Calculated properties

formula, space group, system, functional, remark, result, experiment
Cd3InGaO6, R3m, -, LDA, doubtful: it includes the strain energy of another functional's geometry, formation energy from the elements -1.5 eV/atom, -
C, Fd-3m, "(111) surface, 8.2 Å film, hydrogen-capped", SCC-DFTB+LJ (tight binding), -, theoretical smallest direct gap 7.437 eV, bulk C (Fd-3m): smallest direct gap 7.3 eV (ultraviolet reflectance with Kramers-Kronig analysis)
L12 AuCu3, -, "Ir replacing Cu (IrCu), 1 in 24", PBEsol, -, density of states N(E) averaged over approximately E_F ± 0.4 eV 0.319 states/eV per atom, -
Zr4RhGa (100) surface, I422, 6.6 Å film, PBEsol, -, electron work function 3.6 eV, -